Simulation summary

Formula	Space group	Case	Functional	Result	experimental value
platinum(II,IV) oxide (Pt3O4)	Pm-3n	-	r²SCAN+rVV10	formation energy -0.6 eV/atom	Pt3O4 (cubic): formation enthalpy -163 kJ/mol, or -0.241 eV/atom
solid solution of 47 mol% GaAs in InAs, Cd-doped at a level of 10^18.45 cm⁻³, grown under hydrogen (10^−1 bar, 800 °C, anion share 0.2) and thermally annealed at 400 °C	-	-	VASP (PBEsol)	log10 of the holes per cm³ 18.53; acceptor level 0.0203 eV; log10 of the compensating charge per cm³ 13.22; supersaturation -0.411 eV	-
Al1 Li3 O4 Sr1	P1	-	an estimate of Ce³⁺'s light (PBEsol ΔSCF and a learned potential's force constants, scaled to measurement)	estimated energy of Ce³⁺'s 5d-4f emission 2.71 eV	-
Co1 Pr1 Si3	I4mm	-	r2SCAN	volume 16 Å³/atom	-
alpha-PtO2	P-3m1	-	rev-vdW-DF2	formation energy -0.6 eV/atom	PtO2 (phase not stated): formation enthalpy -133.3 kJ/mol
Au1 Th2	I4/mcm	-	PBE	volume 28 Å³/atom	volume 27.79 Å³/atom (diffraction)
Ta3BSe	Cmcm	-	r²SCAN+rVV10	density 13.24 g/cm³; energy above competing phases 50 meV/atom; cohesive energy 7.44 eV/atom; states at Fermi level 0.39 per eV per atom	-
LaNi2	P6/mmm	(10-11) surface, no spin	PBE	surface energy 1.0 J/m2	-
Ba1 S3 Sr2	I4/mmm	-	HSE06	calculated band gap 3.3 eV	-
Bi1 Ga3 Hf1 Zr1 (010) surface	Cmcm	-	r2SCAN	work function 4.2 eV	-
ZrGa2	I41/amd	-	r2SCAN	bulk modulus 108 GPa	-
As2 Pd2 Sr1 (103) surface	I4/mmm	-	r2SCAN	surface energy 0.6 J/m2	-